Simulation summary

Task: estimate the TM result for VRuSi (I4mm, No. 107).
Answer: density of states within about 0.2 eV of the Fermi level 0.605 states/eV per atom and mean Fermi velocity 3.519 10⁵ m/s

Task: estimate the SG4 result for Zn5S2Se2Te (R3m) (remark: doubtful: the gap is so narrow that the bands may be inverted).
Answer: hole mass (harmonic mean over directions) 0.253 m_e

Q: What does HSE06 hybrid DFT give for ordered Nb2BSn0.5Ge0.5 (P-6m2, No. 187)?
A: The computed band gap is 0.00 eV.

Q: What does DFT-LDA give for RbCdClBr2 (P21/m) (+0.75% biaxial strain in the (001) plane)?
A: The volume is 29.8 Å³/atom.

Task: estimate the HSE06 hybrid DFT result for ordered ZrTa0.5Nb0.5Ge (Immm, No. 71) (ε_biax = +3% in the (001) plane).
Answer: density of states within about 0.2 eV of the Fermi level 0.380 states/eV per atom, energy relative to the unstrained cell 32.38 meV/atom and mean in-plane stress, positive in tension 8.801 GPa

In the lab, Nb3Rh (Pm-3n) shows a volume of 16.73 Å³/atom (diffraction).
Q: What does vdW-DF-cx give for Nb3Rh (Fm-3m, No. 225)?
A: The volume is 16.6 Å³/atom.

Q: What does PET-OMAD-S (machine-learned potential) give for ZnWN2 (P63/mmc, No. 194)?
A: The formation energy is -0.43 eV/atom.

Task: estimate the HISS result for Cu2GeSSe2 (Cmc21, No. 36).
Answer: computed band gap 1.71 eV

Task: estimate the DFT (PBEsol) result for ordered Mg0.5Zn0.5Zr (P4mm, No. 99).
Answer: density of states within about 0.2 eV of the Fermi level 0.723 states/eV per atom, mean Fermi velocity 3.478 10⁵ m/s, shear modulus (Hill average) 37.59 GPa, Young's modulus (Hill average) 97.07 GPa, elastic constant C11 119.2 GPa and elastic constant C12 45.68 GPa

Q: What does DFT (PBEsol) give for HfZr2Au (P4/mmm, No. 123) (remark: without LO-TO splitting)?
A: The highest zone-center phonon is 175 cm-1.

Task: estimate the DFT (PBEsol) result for Sn3Ge5 (P-4m2) (-1.5% biaxial strain in the (110) plane).
Answer: volume 26.7 Å³/atom

Q: What does PET-OMat-S (machine-learned potential) give for Nb6TaZn (I4/mmm)?
A: The formation energy is 0.06 eV/atom.

Q: What does r²SCAN+rVV10 give for Cr2Pt4NiPd (I4/mmm, No. 139)?
A: The volume is 14.1 Å³/atom.

Q: What does PET-OMat-S (machine-learned potential) give for Nb10CoRh (C2/m) (+3% biaxial strain in the (100) plane) (remark: without LO-TO splitting)?
A: The highest zone-center phonon is 235 cm-1.

Q: What does r²SCAN+D3(BJ) give for CsNaCdS2 (I-4m2)?
A: The hole mass (harmonic mean over directions) is 0.850 m_e.

Q: What does HSE06 hybrid DFT give for ScIr2In (Fm-3m, No. 225)?
A: The density of states within about 0.2 eV of the Fermi level is 0.086 states/eV per atom.